Calculated properties

HSE run on TlCdF3 [P3m1] finished: computed smallest direct gap = 4.55 eV
r²SCAN run on La3Rh10Ge5 [P-62m, No. 189], spin polarization neglected finished: mass density = 9.51 g/cm3, atomisation energy per atom = 5.52 eV/atom, D(EF) = 0.62 per eV per atom
r2SCAN+rVV10 run on SbTeBr [P3m1, No. 156] finished: total magnetic moment per atom = 0.0 Bohr magnetons per atom
HSE run on 2H-AgGaO2 finished: computed smallest direct gap = 3.42 eV; vs experimental value: AgGaO2 (Pna21): band gap 2.2 eV (powder)
HSE run on elpasolite Cs2KGaF6 finished: enthalpy of formation = -2.9 eV/atom
r²SCAN run on ZnNiCr4S8 [F-43m, No. 216] finished: cell volume per atom = 18 Å3/atom
r²SCAN run on MnAl2 [I4/mmm, No. 139], spin polarization neglected finished: enthalpy of formation = -0.1 eV/atom
r2SCAN+U run on Li5Ni2O2F5 [I4/mmm, No. 139] finished: computed smallest direct gap = 3.59 eV